{"formula": "stannic sulfide", "sg": "R-3m", "case": "temperature: 600, doping: 20", "xc": "DFT (r2SCAN)", "conductivity mass with 10²⁰ electrons per cm³ at 600 K [mₑ]": 0.44, "complexity factor with 10²⁰ electrons per cm³ at 600 K": 3.3, "peak power factor with electrons at 600 K for 10 fs along the best axis [μW/(cm K²)]": 30.9, "conductivity mass with 10²⁰ holes per cm³ at 600 K [mₑ]": 1.06, "complexity factor with 10²⁰ holes per cm³ at 600 K": 10.2, "peak power factor with holes at 600 K for 10 fs along the best axis [μW/(cm K²)]": 166.3}
{"formula": "BiRhAc", "sg": "F-43m", "xc": "r²SCAN+rVV10", "density [g/cm³]": 10.45, "cohesive energy [eV/atom]": 4.77, "states at Fermi level [per eV per atom]": 1.456}
{"formula": "InScBi2O6", "sg": "R3", "xc": "DFT (r2SCAN)", "static dielectric constant": 34}
{"formula": "PX-phase lead(II) titanate", "xc": "hybrid DFT (HSE06)", "formation energy [eV/atom]": -2.4, "lab value": "PbTiO3 (P4mm): formation enthalpy = -1191 kJ/mol (single crystal, 298 K, Knudsen effusion mass spectrometry with DSC heat capacities)"}
{"formula": "InCsF4", "sg": "Amm2", "xc": "DFT (PBEsol)", "density [g/cm³]": 4.40}
{"formula": "potassium tetrafluorocuprate(II)", "sg": "I4/mmm", "xc": "DFT (r2SCAN)", "volume [Å³/atom]": 15, "lab value": "volume = 15.64 Å³/atom (diffraction)"}
{"formula": "Ca2Rb2TeO6", "sg": "C2/m", "xc": "hybrid DFT (HSE06)", "theoretical band gap [eV]": 4.4}
{"formula": "filled skutterudite Os4ThP12", "case": "temperature: 300", "xc": "Boltzmann equation in PET-MAD, on a structure that the potential relaxed and DFT didn't", "mean width of the phonons, as a share of their frequency, at 300 K by the Boltzmann equation in a learned potential [%]": 0.8, "share of the heat-carrying phonons' scattering that is by four-phonon collisions at 300 K by the Boltzmann equation in a learned potential [%]": 5}
{"formula": "Sn2Cu4Ca", "sg": "I4/mcm", "xc": "DFT (r2SCAN)", "share of sunlight that a flat surface absorbs [%]": 43, "plasmonic quality −ε1/ε2 at 800 nm": 0.00, "reflectance at 800 nm [%]": 51, "transmittance of daylight through a film 10 nm thick [%]": 22, "contrast of the reflectance between polarisations at 800 nm [points]": 12, "ratio of the second-greatest to the greatest of the three principal plasma energies": 0.95}
{"formula": "SnPbBa", "sg": "P-3m1", "xc": "r²SCAN+rVV10", "density [g/cm³]": 7.07, "energy above competing phases [meV/atom]": 10, "cohesive energy [eV/atom]": 3.61, "states at Fermi level [per eV per atom]": 0.02}
{"formula": "LuRa2SbO6", "sg": "Fm-3m", "xc": "DFT (r2SCAN)", "hole mass in the heaviest direction [mₑ]": 2.89, "holes' distance to the next band at their edge [eV]": 0.00, "electrons' least distance to the next band, among the states near their edge [eV]": 1.89, "holes' least distance to the next band, among the states near their edge [eV]": 0.00}
{"formula": "Be2K2TeS4", "sg": "Cmcm", "xc": "r²SCAN+rVV10", "volume [Å³/atom]": 23}
{"formula": "MgKAs", "sg": "F-43m", "xc": "an independent-particle absorption spectrum (r²SCAN, shifted to HSE06's gap)", "photon energy at which absorption reaches 1 per μm [eV]": 1.39, "electronic permittivity by independent particles": 7.81, "spread of the onset of absorption between polarisations [eV]": 0.00, "theoretical height of the onset of absorption above the band gap [eV]": 0.04}
{"formula": "InNi2Sb", "sg": "Pmma", "xc": "DFT (r2SCAN)", "phonon-limited resistivity at 300 K along the best direction [μΩ cm]": 6.33, "ratio of the highest to the lowest resistivity by direction": 2.25, "phonon-limited resistivity at 77 K by Ziman's formula in r2SCAN [μΩ cm]": 1.62, "rise of the phonon-limited resistivity with temperature at 300 K in r2SCAN [% per K]": 0.356, "Drude lifetime of the electrons at 300 K in r2SCAN [fs]": 18.0, "plasma energy in r2SCAN [eV]": 5.38}
{"formula": "CaRb2H4", "sg": "I4/mmm", "xc": "DFT (r2SCAN)", "volume [Å³/atom]": 21, "lab value": "volume = 21.57 Å³/atom (diffraction)"}
{"formula": "2H-WSe2", "sg": "P63/mmc", "xc": "hybrid DFT (HSE06)", "theoretical least direct gap [eV]": 1.97, "lab value": "smallest direct gap = 1.71 eV (2H, 77 K, A exciton transition energy, exciton binding not added)"}
{"formula": "Zn2Se3O7", "sg": "P1", "xc": "hybrid DFT (HSE06)", "theoretical band gap [eV]": 3.4}
{"formula": "diboron trioxide", "sg": "C2", "xc": "HSE06, on the structure from r²SCAN+rVV10", "electronic permittivity in HSE06": 2.19}
{"formula": "RbFeSe2", "sg": "C2/c", "xc": "r²SCAN+rVV10", "hole mass in the heaviest direction [mₑ]": 4.74, "holes' distance to the next band at their edge [eV]": 0.37, "electrons' least distance to the next band, among the states near their edge [eV]": 0.03, "holes' least distance to the next band, among the states near their edge [eV]": 0.26}
{"formula": "anhydrous magnesium chloride", "sg": "P4_2/mnm", "xc": "hybrid DFT (HSE06)", "theoretical least direct gap [eV]": 6.08, "lab value": "MgCl2 (R-3m): band gap = 9.2 eV"}
{"formula": "ZrPt2Zn", "sg": "Fm-3m", "xc": "DFT (r2SCAN)", "density [g/cm³]": 13.70, "energy above competing phases [meV/atom]": 79, "cohesive energy [eV/atom]": 5.53, "states at Fermi level [per eV per atom]": 0.46}
{"formula": "MgPd2In2", "sg": "P-3m1", "xc": "r²SCAN+rVV10", "share of sunlight that a flat surface absorbs [%]": 35, "plasmonic quality −ε1/ε2 at 633 nm": 0.40, "reflectance at 633 nm [%]": 48, "transmittance of daylight through a film 10 nm thick [%]": 45, "contrast of the reflectance between polarisations at 633 nm [points]": 14, "ratio of the second-greatest to the greatest of the three principal plasma energies": 0.98}
{"formula": "CdPtLi2", "sg": "F-43m", "xc": "DFT (r2SCAN)", "magnetic moment [μB/atom]": 0.0}
{"formula": "LaRuN2", "sg": "P4/mmm", "xc": "DFT (PBEsol)", "formation energy [eV/atom]": -0.8}
{"formula": "Cs2PbSnBr6", "sg": "Fm-3m", "xc": "hybrid DFT (HSE06)", "theoretical band gap [eV]": 1.4}
{"formula": "LiCrTiS4", "sg": "P2/m", "xc": "hybrid DFT (HSE06)", "theoretical least direct gap [eV]": 1.03}
{"formula": "AgTh2", "sg": "I4/mcm", "xc": "DFT (r2SCAN)", "theoretical band gap [eV]": 0.0, "lab value": "band gap = 0 eV (a metal, no gap)"}
{"formula": "ZnIr2Ta", "sg": "Fm-3m", "xc": "DFT (PBE)", "density [g/cm³]": 17.08, "energy above competing phases [meV/atom]": 89, "cohesive energy [eV/atom]": 6.40, "states at Fermi level [per eV per atom]": 1.14}
{"formula": "MgTl2Cl2F2", "sg": "I4/mmm", "xc": "r²SCAN+rVV10", "volume [Å³/atom]": 20}
{"formula": "Ag2Te3", "sg": "C2", "xc": "r²SCAN+rVV10", "static dielectric constant": 25}
{"formula": "Mo3P5", "sg": "P-6m2", "xc": "PBEsol, Reuss's bound at 300 K", "Reuss bulk modulus at 300 K by PBEsol [GPa]": 157.6}
{"formula": "ZnBeH4", "sg": "C222_1", "xc": "r²SCAN+rVV10", "density [g/cm³]": 2.39, "energy above competing phases [meV/atom]": 50, "cohesive energy [eV/atom]": 2.49}